tetragonal SrCaHf$_{2}$O$_{6}$ in P4/mmm, at 4 GPa; DFT (LDA); a-axis lattice constant: 5.687 Å; c lattice constant: 4.020 Å; density ρ: 7.417 g/cm3; mean nearest-neighbor separation: 2.176 Å; minimum distance from Ca to its nearest neighbors: 2.834 Å; maximum distance from Ca to its first-shell neighbors: 2.843 Å
MgCd2Te3 in P3m1, -1.2% uniaxial strain along [11-20]; DFT-PBEsol; a-axis lattice constant: 4.589 Å; c lattice constant: 22.45 Å; density ρ: 5.173 g/cm3; mean nearest-neighbor separation: 2.795 Å; minimum distance from Mg to its nearest neighbors: 2.783 Å; maximum distance from Mg to its first-shell neighbors: 2.789 Å
rhombohedral ScBi$_{2}$FeO$_{6}$ in R3, at 20 GPa; DFT-PBEsol; a-axis lattice constant: 5.451 Å; c lattice constant: 12.52 Å; density ρ: 9.508 g/cm3; mean nearest-neighbor separation: 1.960 Å; average of the 6 shortest interatomic distances from the Sc site: 2.016 Å
β-tungsten monoboride in Cmcm; DFT-r2SCAN; a-axis lattice constant: 3.164 Å; length of lattice vector b: 8.463 Å; c lattice constant: 3.099 Å; density ρ: 15.58 g/cm3; mean nearest-neighbor separation: 2.095 Å; minimum distance from B to its nearest neighbors: 1.866 Å; vs expt.: a = 3.19 Å (oC8, on the paper's own axes), density = 16 g/cm³ (β)
orthorhombic Sn$_{6}$S$_{5}$Se in Amm2, at 1 GPa; DFT-PBEsol; a-axis lattice constant: 12.14 Å; length of lattice vector b: 4.045 Å; c lattice constant: 11.22 Å; density ρ: 5.732 g/cm3; mean nearest-neighbor separation: 2.611 Å; minimum distance from Se to its nearest neighbors: 2.724 Å
tetragonal ZnHgI$_{4}$ in P-4m2, +2.4% biaxial strain in the (001) plane; PBE+D3(BJ); a-axis lattice constant: 4.360 Å; c lattice constant: 12.12 Å; density ρ: 5.576 g/cm3; mean nearest-neighbor separation: 2.748 Å; minimum distance from Zn to its nearest neighbors: 2.664 Å; maximum distance from Zn to its first-shell neighbors: 2.664 Å
trigonal In$_{3}$GaSe$_{3}$S in P3m1, -1.2% biaxial strain in the (0001) plane; PBE+D3(BJ); a-axis lattice constant: 3.881 Å; c lattice constant: 16.49 Å; density ρ: 5.274 g/cm3; mean nearest-neighbor separation: 2.574 Å; minimum distance from S to its nearest neighbors: 2.535 Å; maximum distance from S to its first-shell neighbors: 2.535 Å
monoclinic Ga$_{2}$Al$_{3}$ in C2/m, -3.6% biaxial strain in the (001) plane; DFT-PBE; a-axis lattice constant: 9.155 Å; length of lattice vector b: 2.839 Å; c lattice constant: 7.243 Å; density ρ: 4.316 g/cm3; mean nearest-neighbor separation: 2.763 Å; minimum distance from Ga to its nearest neighbors: 2.757 Å
monoclinic Hf$_{2}$ZrTiS$_{2}$Se$_{6}$ in Cm, +0.75% biaxial strain in the (100) plane; r2SCAN+D3(BJ); a-axis lattice constant: 25.11 Å; length of lattice vector b: 3.704 Å; c lattice constant: 6.412 Å; density ρ: 5.953 g/cm3; mean nearest-neighbor separation: 2.588 Å; minimum distance from Hf to its nearest neighbors: 2.540 Å
Sb$_{2}$TaNbS$_{8}$, 2D slab; DFT-PBE; a-axis lattice constant: 7.259 Å; length of lattice vector b: 13.12 Å; mean nearest-neighbor separation: 2.500 Å; vertical height h between the lowest and highest atoms: 2.898 Å; minimum distance from Ta to its nearest neighbors: 2.445 Å; maximum distance from Ta to its first-shell neighbors: 2.501 Å
trigonal Ga$_{2}$AlN$_{3}$ in P3m1; DFT-PBEsol; a-axis lattice constant: 3.154 Å; c lattice constant: 7.725 Å; density ρ: 5.200 g/cm3; mean nearest-neighbor separation: 1.919 Å
monoclinic CoNi$_{7}$SiGe$_{7}$ in Cm, +0.75% biaxial strain in the (100) plane; DFT-PBEsol; a-axis lattice constant: 10.50 Å; length of lattice vector b: 6.819 Å; c lattice constant: 5.800 Å; density ρ: 8.046 g/cm3; mean nearest-neighbor separation: 2.315 Å; minimum distance from Ni to its nearest neighbors: 2.262 Å
monoclinic Ta$_{2}$WMo$_{2}$ in C2/m, +1.5% biaxial strain in the (001) plane; DFT-PBEsol; a-axis lattice constant: 13.28 Å; length of lattice vector b: 4.564 Å; c lattice constant: 2.741 Å; density ρ: 14.90 g/cm3; mean nearest-neighbor separation: 2.741 Å; minimum distance from Mo to its nearest neighbors: 2.741 Å
hexagonal Ta$_{2}$Al$_{3}$C$_{4}$ in P6$_{3}$/mmc, -2% biaxial strain in the (11-20) plane; DFT-r2SCAN; a-axis lattice constant: 3.245 Å; c lattice constant: 21.07 Å; density ρ: 8.346 g/cm3; mean nearest-neighbor separation: 2.027 Å; minimum distance from Ta to its nearest neighbors: 2.182 Å; maximum distance from Ta to its first-shell neighbors: 2.446 Å
tetragonal In$_{2}$GaSb$_{3}$ in I-4m2; DFT-PBE; a-axis lattice constant: 4.589 Å; c lattice constant: 19.55 Å; density ρ: 5.362 g/cm3; mean nearest-neighbor separation: 2.794 Å
monoclinic NbMoPt$_{2}$ in Pm; DFT-r2SCAN; a-axis lattice constant: 5.640 Å; length of lattice vector b: 4.555 Å; c lattice constant: 5.659 Å; density ρ: 15.23 g/cm3; mean nearest-neighbor separation: 2.760 Å; β angle of the conventional unit cell: 119.7 degrees
rhombohedral Ga$_{4}$InN$_{5}$ in R-3m, +0.5% biaxial strain in the (0001) plane; DFT-PBEsol; a-axis lattice constant: 3.060 Å; c lattice constant: 37.36 Å; density ρ: 7.626 g/cm3; mean nearest-neighbor separation: 2.145 Å; minimum distance from N to its nearest neighbors: 2.119 Å; maximum distance from N to its first-shell neighbors: 2.274 Å
monoclinic Ti$_{4}$W$_{3}$IrSi$_{8}$ in Pm, at 12 GPa; DFT-PBEsol; a-axis lattice constant: 5.807 Å; length of lattice vector b: 3.896 Å; c lattice constant: 9.443 Å; density ρ: 9.017 g/cm3; mean nearest-neighbor separation: 2.445 Å; minimum distance from Ir to its nearest neighbors: 2.465 Å
orthorhombic Fe$_{2}$AsSb in Amm2; DFT-PBEsol; a-axis lattice constant: 4.975 Å; length of lattice vector b: 11.34 Å; c lattice constant: 6.377 Å; density ρ: 8.539 g/cm3; mean nearest-neighbor separation: 2.417 Å; minimum distance from As to its nearest neighbors: 2.346 Å
triclinic CdSnSiGeO$_{7}$ in P1, -2.4% uniaxial strain along [010]; DFT-r2SCAN; a-axis lattice constant: 4.800 Å; length of lattice vector b: 5.355 Å; c lattice constant: 5.554 Å; density ρ: 5.399 g/cm3; mean nearest-neighbor separation: 1.753 Å; minimum distance from O to its nearest neighbors: 1.609 Å
ilmenite lithium niobate, -2.25% biaxial strain in the (0001) plane; DFT-PBEsol; a-axis lattice constant: 5.076 Å; c lattice constant: 14.28 Å; density ρ: 4.623 g/cm3; mean nearest-neighbor separation: 1.916 Å; minimum distance from Li to its nearest neighbors: 2.082 Å; maximum distance from Li to its first-shell neighbors: 2.201 Å; vs expt.: unstrained LiNbO3 (R-3): a = 5.212, c = 14.356 Å (diffraction); unstrained LiNbO3 (trigonal, R3c): density = 4.644 g/cm³ (293 K)
Al8P2As3Sb3 in P3m1; DFT-r2SCAN; a-axis lattice constant: 4.098 Å; c lattice constant: 27.07 Å; density ρ: 3.660 g/cm3; mean nearest-neighbor separation: 2.480 Å
TlNaNiF4 in I4mm; DFT-PBEsol; a-axis lattice constant: 3.980 Å; c lattice constant: 12.82 Å; density ρ: 5.920 g/cm3; mean nearest-neighbor separation: 2.136 Å
rhombohedral Mn$_{2}$FeTe$_{3}$ in R32; DFT-PBE; a-axis lattice constant: 7.259 Å; c lattice constant: 16.62 Å; density ρ: 7.203 g/cm3; mean nearest-neighbor separation: 2.708 Å; minimum distance from Fe to its nearest neighbors: 2.626 Å; maximum distance from Fe to its first-shell neighbors: 2.978 Å
monoclinic CdZn$_{2}$SSe$_{2}$ in Cm, -0.5% uniaxial strain along [100]; DFT-PBE; a-axis lattice constant: 13.50 Å; length of lattice vector b: 4.067 Å; c lattice constant: 5.805 Å; density ρ: 4.977 g/cm3; mean nearest-neighbor separation: 2.438 Å; minimum distance from Cd to its nearest neighbors: 2.564 Å
Ti3VC2N2 in Cm, -1.2% biaxial strain in the (001) plane; DFT-PBEsol; a-axis lattice constant: 9.783 Å; length of lattice vector b: 2.937 Å; c lattice constant: 5.180 Å; density ρ: 5.586 g/cm3; mean nearest-neighbor separation: 2.067 Å; minimum distance from V to its nearest neighbors: 2.037 Å
tetragonal Mn$_{6}$PtNi in P4/mmm; DFT-PBEsol; a-axis lattice constant: 3.532 Å; c lattice constant: 7.037 Å; density ρ: 11.04 g/cm3; mean nearest-neighbor separation: 2.448 Å
orthorhombic TaSiCSn in Pmm2, -0.5% uniaxial strain along [001]; DFT-PBE; a-axis lattice constant: 2.998 Å; length of lattice vector b: 3.110 Å; c lattice constant: 7.310 Å; density ρ: 8.277 g/cm3; mean nearest-neighbor separation: 2.142 Å; minimum distance from Ta to its nearest neighbors: 2.700 Å
Sc2AlN3 in P-3m1; DFT-PBEsol; a-axis lattice constant: 3.075 Å; c lattice constant: 14.95 Å; density ρ: 4.311 g/cm3; mean nearest-neighbor separation: 2.153 Å
Hf4S5Te3 in Pm; PBE+D3(BJ); a-axis lattice constant: 6.391 Å; length of lattice vector b: 3.703 Å; c lattice constant: 12.50 Å; density ρ: 7.061 g/cm3; mean nearest-neighbor separation: 2.611 Å; β angle of the conventional unit cell: 92.42 degrees
trigonal Mo$_{2}$Se$_{3}$Te in P3m1, -1.2% biaxial strain in the (0001) plane; PBE+D3(BJ); a-axis lattice constant: 3.291 Å; c lattice constant: 26.05 Å; density ρ: 7.560 g/cm3; mean nearest-neighbor separation: 2.555 Å; minimum distance from Te to its nearest neighbors: 2.699 Å; maximum distance from Te to its first-shell neighbors: 2.699 Å
cubic BaSrZr$_{2}$O$_{6}$ in Fm-3m; DFT (LDA); a-axis lattice constant: 8.253 Å; density ρ: 5.949 g/cm3; mean nearest-neighbor separation: 2.234 Å; minimum distance from Ba to its nearest neighbors: 2.918 Å; maximum distance from Ba to its first-shell neighbors: 2.918 Å